Simulation summary

| formula | symmetry | system | measured | functional | remark | cell volume per atom [Å³ per atom] |
|---|---|---|---|---|---|---|
| WN | P63mc | -2.4% biaxial strain in the (0001) plane | unstrained WN (P-6m2): volume 10.23 Å³/atom (diffraction) | SCAN | - | 11.2 |
| Ge2SbScTe5 | P3m1 | - | - | rev-vdW-DF2 | - | 29.2 |
| monoclinic In$_3$Al$_3$As$_3$Bi$_2$Sb | Cm | - | - | MACE-MPA-0 (machine-learned potential) | - | 30.3 |
| monoclinic ZrMoS$_4$ | P2/m | under 8 GPa | - | optB88-vdW | - | 17.6 |
| orthorhombic K$_6$Cl$_5$Br | Cmmm | - | - | GGA-PBEsol | - | 26.5 |
| zincblende GaSb | - | - | - | PBE+D3(BJ) | - | 29.4 |
| rhombohedral V$_2$N | R$\bar{3}$m | - | - | GGA-PBEsol | - | 10.3 |
| trigonal ZrWC | P3m1 | - | - | GGA-PBE | - | 14.4 |
| tetragonal La$_2$NiTiO$_6$ | P4/mmm | - | - | CHGNet 0.3.0 (machine-learned potential) | - | 12.2 |
| zinc-blende CdS | F-43m | -2% biaxial strain in the (001) plane | unstrained CdS (F-43m): volume 24.81 Å³/atom (diffraction) | GGA-PBE | - | 25.8 |
| epsilon-Ti2N | P42/mnm | -2.4% biaxial strain in the (001) plane | unstrained Ti2N (P42/mnm): volume 12.37 Å³/atom (diffraction) | GFN1-xTB (tight binding) | - | 12.0 |
| tetragonal Ba$_2$TiSi$_2$O$_8$ | P4bm | - | volume 14.57 Å³/atom (diffraction) | PET-MAD-S 1.6 (machine-learned potential) | - | 14.7 |
| monoclinic PtPd$_2$NiSi$_4$ | Pm | - | - | GGA-PBE | - | 14.5 |
| tetragonal Co$_2$YSi$_2$ | I4/mmm | - | - | GGA-PBE | - | 14.7 |
| orthorhombic Na$_2$ZnCoF$_7$ | Ima2 | - | - | PBE+U | - | 13.1 |
| tetragonal TiNiAl$_2$ | I4/mmm | under uniaxial strain of +4.5% in the [001] direction | - | GGA-PBE | - | 14.2 |
| diamond cubic Sn | - | under uniaxial strain of +1.6% in the [001] direction | unstrained Sn (Fd-3m): volume 34.19 Å³/atom (diffraction) | GGA-PBEsol | - | 35.0 |
| trigonal Ag$_2$ZnGeH$_8$ | P3m1 | - | - | GGA-PBE | - | 15.1 |
| TiSiO4 | P2 | +1.2% biaxial strain in the (001) plane | - | rigid-ion Morse (force field) | - | 15.9 |
| CuAu-I ordered InGaAs$_2$ | P$\bar{4}$m2 | under 3 GPa | - | GGA-PBEsol | - | 24.3 |
| trigonal HgZn$_3$S$_4$ | P3m1 | +2% (10$\bar{1}$0) biaxial strain | - | MACE-MPA-0 (machine-learned potential) | - | 22.3 |
| monoclinic TaNbVSi$_6$ | P2 | - | - | GGA-PBE | - | 14.1 |
| tetragonal WSe$_3$ | P4/ncc | - | - | PBE+D3(BJ) | - | 27.8 |
| tetragonal Th$_2$AsPTe$_2$ | P$\bar{4}$m2 | - | - | GGA-PBEsol | - | 26.0 |
| shandite-type Rh$_3$Pb$_2$Se$_2$ | - | - | - | SevenNet-l3i5 (machine-learned potential) | - | 20.7 |
| tetragonal TaVP$_2$ | P4/mmm | - | - | PET-OMat-S (machine-learned potential) | not the ground state | 15.6 |
| double perovskite Ba$_2$NiMoO$_6$ | - | under 4.5 GPa | Ba2NiMoO6 (Fm-3m) at ambient pressure: volume 13.03 Å³/atom (diffraction) | GGA-PBE | - | 12.9 |
| cubic GaAlO$_3$ | Pm$\bar{3}$m | - | - | LAK | - | 9.7 |
| rhombohedral Zr$_6$CN$_3$ | R3 | -4.5% (0001) biaxial strain | - | PET-MAD-S 1.6 (machine-learned potential) | - | 13.8 |
| monoclinic Mo$_3$CrCN$_3$ | Pm | - | - | PET-MAD-S 1.6 (machine-learned potential) | - | 9.7 |
| orthorhombic SnGeSe$_2$ | Pmn2$_1$ | - | - | rev-vdW-DF2 | - | 25.3 |
| rhombohedral TiScO$_3$ | R3c | - | - | DFT-LDA | - | 10.6 |